DFT results

At the r2SCAN level, Fe3 Pd1 (space group #129) shows a K$_{0}$ of 173 GPa.

At the r²SCAN+rVV10 level, CdSe2 (space group Pnnm) shows a formation enthalpy of -0.42 eV/atom.

According to r2SCAN, Ba1 Cu1 Sc1 Se3 (space group #63) has a magnetization M of 0.00 Bohr magnetons per atom.

According to r²SCAN, over all directions, H2 O4 Pb3 (space group #82) has a conduction-band effective mass of 0.67 m_e.

According to r²SCAN+rVV10, Ag5 Ba2 La1 Se6 (space group #12) has a hydrogenic acceptor binding energy of 70.3 meV, an orbit radius of an acceptor-bound hole in the hydrogenic model of 7.3 Å, a shallow-donor binding energy in the hydrogenic effective-mass approximation of 67.6 meV, an a$_{B}$* of a hydrogen-like donor of 7.5 Å and an ε$_{static}$ (point-charge screening) of 14.0.

At the r²SCAN+rVV10 level, Cl10 Pt1 Y6 (space group #2) shows an atomic volume of 27.3 Å3/atom.

At the r²SCAN+rVV10 level, dimorphite (tetraarsenic trisulfide) shows a modulus of rigidity of 6 GPa and a modulus of elasticity of 15 GPa.

According to r²SCANh, Ag32 F1 N15 O16 S8 (space group #1) has a magnetization M of 0.00 Bohr magnetons per atom.

According to r2SCAN, H$_{\mathrm{i}}$ in ordered Mn$_{3}$Fe$_{2}$Ge$_{2.5}$Si$_{0.5}$ (space group #38) has a binding energy of a single interstitial H atom of -0.11 eV, a V(host + one H atom) − V(host) of -0.9 Å^3, a difference in total cell magnetic moment (with minus without one interstitial H atom) of -1.07 μ_B and a decrease in total magnetic moment on adding one H atom of 1.07 μ_B.

According to r2SCAN, Ge1 Na2 S4 Sr1 (space group #121) has an atomic volume of 24.1 Å3/atom. As measured, Ge1 Na2 S4 Sr1 (R3c) has a volume of 23.15 Å³/atom (296 K, diffraction).

At the HSE06 level, ordered In$_{0.5}$Al$_{0.5}$As (space group #33) shows a formation enthalpy of -0.47 eV/atom.

According to r²SCAN+U, Ca7 Cu8 Ni1 O16 (space group #42) has a density ρ of 4.90 g cm⁻³ and a formation energy with respect to competing phases of 53 meV per atom.

At the r2SCAN level, a neutral Fe vacancy in TiW2MnFe5Al3 (space group I-4m2) (Fe-rich) shows a formation enthalpy of 1.65 eV.

At the r²SCAN, under hydrostatic pressure level, Cu1 Hf3 In1 Ir2 Sb2 (space group #44) shows a hydrostatic bulk modulus of 144 GPa.

According to r2SCAN, Ni7 P2 Zn1 (space group #139) has a formation enthalpy of -0.39 eV/atom.

According to r²SCAN+rVV10, S1 Se1 Sn1 (space group #216) has a computed VBM–CBM gap of 0.89 eV. When S1 Se1 Sn1 (alloy, P-3m1) is measured, the band gap is 1.59 eV (nanostructure, diffuse reflectance).